Computed values

SiC in No. 156, +1.5% uniaxial deformation along [11-20]; DFT (PBEsol); cell volume per atom 10.4 Å³ per atom; vs experiment: unstrained SiC (R3m): volume = 10.33 Å³/atom (diffraction)
Sc2InSbTe6 in No. 8; DFT-LDA; cell volume per atom 29.7 Å³ per atom
Ta2NbSi in No. 40; r2SCAN+rVV10; cell volume per atom 16.4 Å³ per atom
CuAgGeS2Te in No. 8; DFT (PBEsol); cell volume per atom 22.2 Å³ per atom
ordered AgSbSe1.5S1.5 in No. 8; r2SCAN meta-GGA; cell volume per atom 23.7 Å³ per atom
GeBi4STe6 in No. 164; DFT-LDA; cell volume per atom 30.5 Å³ per atom
FrCdI3 in No. 221; HSE06 hybrid DFT; cell volume per atom 43.3 Å³ per atom
ZrGeO4 in No. 65; DFT (PBEsol); cell volume per atom 11.1 Å³ per atom; vs experiment: ZrGeO4 (I41/a): volume = 10.41 Å³/atom (diffraction)